At the r2SCAN level, HfV$_{2}$O$_{7}$ (hafnium vanadium oxide) (No. 205) shows a length of lattice vector a of 8.873 Å. Measurements on it find a = 8.753 Å (diffraction). According to HSE06, a (100) slab of stannite Ag$_{2}$CdGeSe$_{4}$ (No. 121) (11.7 Å thick) has an IP of 6.4 eV. At the PBEsol level, a substitutional Ru impurity at the Fe site (site 2 of 2) in LiFeO$_{3}$ (lithium iron oxide) (No. 1) (1 out of 6) (remark: not the ground state; doubtful) shows an energy of substitution of 0.2 eV. According to r²SCAN+SOC, a substitutional Ge impurity at the Al site in MgSc$_{2}$Ru$_{4}$Al intermetallic (No. 123) (1 out of 4) has a N(E) within ~0.4 eV of E$_{F}$ of 0.938 states/eV per atom. At the HSE06 level, neutral Va$_{\mathrm{Br}}$ (3-fold site) in As1 Br2 I1 Zn3 (Pm, No. 6) (28 atoms/cell) shows a calculated largest gap near E$_{F}$ of 1.642 eV and a calculated energy gap between occupied and unoccupied states of 0.000 eV. According to r²SCAN+SOC, a substitutional Cd impurity at the Al site (3-fold site) in Hf$_{2}$Al$_{2}$Si$_{2}$C$_{5}$ (No. 160) (1 out of 8) (remark: doubtful: it includes the strain energy of another functional's geometry) has an energy of substitution of 4.1 eV. According to PBEsol, Rb$_{2}$NaCrCl$_{6}$ (rubidium sodium chromium chloride) (No. 225) has a length of lattice vector a of 10.05 Å. Experiment gives it a = 10.1 Å (cubic). According to HSE06, V2GaC (P63/mmc) has a N(E) within ~0.4 eV of E$_{F}$ of 0.405 states/eV per atom. According to SG4, stannite-type Cu$_{2}$CdSiTe$_{4}$ has a calculated largest gap near E$_{F}$ of 0.427 eV and a calculated energy gap between occupied and unoccupied states of 0.427 eV. At the PBEsol level, a (100) slab of SrZn$_{2}$Al$_{2}$ intermetallic (No. 139) (6.3 Å thick) shows a γ$_{surf}$ of 1.1 J m⁻². At the LDA level, RuRh$_{3}$Al$_{4}$ intermetallic (No. 47) shows a N(E) within ~0.4 eV of E$_{F}$ of 0.208 states/eV per atom. According to r2SCAN, a (111) slab of RhNi$_{3}$ intermetallic (No. 221) (4.1 Å thick) has a magnetization M of 0.9 μB per atom.